Q: What does r2SCAN give for LuNbO3 (Pbcm)?
A: The total magnetic moment per atom is 0.0 μB/atom.

Task: estimate the r2SCAN result for ZrNbSi2 (P21/m).
Answer: atomic volume 16 Å3/atom

Q: What does r2SCAN give for ordered inverse spinel zinc orthotitanate?
A: The K0 is 179 GPa.
Measurements on Zn2TiO4 (alloy, Fd-3m) find a bulk modulus of 162 GPa (synchrotron XRD in a diamond-anvil cell).

Q: What does r2SCAN give for Y₄MnN₅ (Cmcm, no. 63)?
A: The heat of formation is -1.5 eV/atom.

Task: estimate the r2SCAN result for RuReO₄ (P2₁, no. 4).
Answer: ρ_calc 9.13 g cm⁻³, ΔE vs. competing phases 41 meV atom⁻¹, cohesive energy 5.63 eV/atom and total density of states (TDOS) at EF 0.15 per eV per atom

Task: estimate the r²SCAN+U result for Cu2OCl2 (Fddd).
Answer: total magnetic moment per atom 0.0 μB/atom

Q: What does r²SCAN+U give for CaCuO₂ (P4/mmm, no. 123)?
A: The modulus of rigidity is 74 GPa and the modulus of elasticity is 189 GPa.

Task: estimate the r²SCAN+U result for TiTaO₃ (C2, no. 5).
Answer: site magnetic moment (max.) 1.00 Bohr magnetons, μ0M 0.00 T and min(E_non-FM) − EFM -78 meV per magnetic atom

Q: What does r²SCAN+rVV10 give for Ni₄Bi₂S (P4/mmm, no. 123)?
A: The ρ_calc is 8.65 g cm⁻³, the ΔE vs. competing phases is 151 meV atom⁻¹, the cohesive energy is 4.00 eV/atom and the total density of states (TDOS) at EF is 0.63 per eV per atom.

Task: estimate the r²SCAN+rVV10 result for LiZn₂ScS₄ (P-3m1, no. 164).
Answer: theoretical band gap Eg 1.9 eV

Q: What does r2SCAN give for W₃Be₄B₄ (Immm, no. 71)?
A: The atomic volume is 9 Å3/atom.

Task: estimate the AFQMC on cohesion (against r²SCAN+rVV10) result for B2 rubidium bromide.
Answer: auxiliary-field quantum Monte Carlo correction to the cohesive energy -0.04 eV/atom

Task: estimate the r²SCAN+rVV10 result for MgNi₅As₄ (I4/mmm, no. 139).
Answer: atomic volume 14 Å3/atom

Q: What does r²SCAN, Reuss's bound at 300 K give for 4H-aluminum nitride?
A: The r2SCAN-calculated K_Reuss at 300 K is 204.6 GPa.
In the lab, AlN (4-coordinated, P63mc) shows a bulk modulus of 194 GPa.

Q: What does r2SCAN give for Mn₃Hg (P-4m2, no. 115)?
A: The heat of formation is 0.1 eV/atom.

Task: estimate the r2SCAN result for MgVMo₃N₆ (P-6c2, no. 188).
Answer: ρ_calc 6.72 g cm⁻³, ΔE vs. competing phases 1 meV atom⁻¹, cohesive energy 5.60 eV/atom and total density of states (TDOS) at EF 0.06 per eV per atom

Task: estimate the r2SCAN result for Ba₃Zn₃N₄ (C2/m, no. 12).
Answer: heat of formation -0.4 eV/atom

Q: What does HSE06 give for Y₂CdS₄ (I-4m2, no. 119)?
A: The theoretical band gap Eg is 1.6 eV.

Q: What does r²SCAN+rVV10 give for Co3TiS5 (Cm)?
A: The heat of formation is -0.7 eV/atom.

Task: estimate the r2SCAN result for double perovskite LiBa₂ReO₆.
Answer: theoretical dE_g/d ln V -0.24 eV, band gap pressure coefficient 2.5 meV per GPa and theoretical derivative of the smallest direct bandgap with respect to ln V -0.28 eV

Q: What does PBEsol+DMFT at 600 K with a fixed double counting, paramagnetic give for V₂Fe₄BeSi (P4/mmm, no. 123) (double counting: fixed, bands: pbesol, kelvin: 600)?
A: The paramagnetic DMFT band gap is 0.0 eV, the largest long-lived local moment along one axis in paramagnetic DMFT is 0.07 Bohr magnetons and the largest equal-time local moment along one axis in DMFT is 1.74 Bohr magnetons.

Task: estimate the PBEsol result for Fe2AsP (P21/m).
Answer: atomic volume 12 Å3/atom

Task: estimate the r²SCAN+rVV10 result for W₃RhP₂ (I-4m2, no. 119).
Answer: atomic volume 15 Å3/atom

Q: What does r2SCAN give for Co3Au (P63/mmc)?
A: The atomic volume is 13 Å3/atom.

Q: What does HSE06 give for Mg4CdS5 (I-4m2)?
A: The theoretical band gap Eg is 3.7 eV.

Task: estimate the r2SCAN result for LiAgGeO₂ (P2₁/c, no. 14).
Answer: atomic volume 13 Å3/atom

Q: What does r2SCAN give for Sc₂TiSi (P4₂/n, no. 86)?
A: The total magnetic moment per atom is 0.5 μB/atom.

Q: What does r2SCAN give for rock-salt calcium sulfide?
A: The theoretical band gap Eg is 2.8 eV.
As measured, it has a band gap of 4.41 eV.

Task: estimate the r²SCAN+rVV10 result for Nb₄P₃N (P6₃/mmc, no. 194) (no spin).
Answer: atomic volume 15 Å3/atom

Task: estimate the r2SCAN result for RhHfO2(BO3) (P21/c).
Answer: atomic volume 10 Å3/atom

Task: estimate the r2SCAN result for FeCoNi2Al2 (P-3m1).
Answer: ρ_calc 6.79 g cm⁻³, cohesive energy 4.75 eV/atom and total density of states (TDOS) at EF 0.491 per eV per atom

Task: estimate the r2SCAN result for Hf₂Nb₂Fe₇Rh (R3m, no. 160).
Answer: atomic volume 14 Å3/atom